formula; space group; system; experiment; functional; result
In6PAs2Sb3; P3m1; -; -; HISS+SOC; calculated smallest valence-to-conduction band gap at the same k-point 0.174 eV
SrPb4Se5; Immm; -; -; HSE06; "direction-averaged hole mass m_h (harmonic mean) 0.203 m_0; Hill shear modulus 28.20 GPa; VRH Young's modulus 71.08 GPa; ν (Hill average) 0.260; speed of sound (longitudinal, polycrystalline) 3.446 km/s; transverse sound velocity v_t of the polycrystalline aggregate 1.962 km/s"
zirconium monogermanide (ZrGe); Cmcm; under biaxial strain of -1.5% in the (001) plane; -; LDA; lowest optical-branch frequency at the BZ center (negative for an imaginary mode) 109.4 1/cm
MgCdZn2Se4; P-42m; -; -; evGW0@r²SCAN; calculated smallest valence-to-conduction band gap at the same k-point 2.793 eV
Cu2In3; P-3m1; -; -; N12; E_form 0.06 eV/atom
YCo4Ga; F-43m; -; -; PET-OMat-S (machine-learned potential); lowest optical-branch frequency at the BZ center (negative for an imaginary mode) 107.3 1/cm
delafossite AgInO2; R-3m; -1.6% biaxial strain in the (11-20) plane; unstrained AgInO2 (R-3m): volume = 14.63 Å³/atom (diffraction); PET-OMAD-S (machine-learned potential); atomic volume 14.4 A^3/atom
Bi2InSe4Cl; C2/m; -; -; MS-PBEl; average electron effective mass 0.21 m_0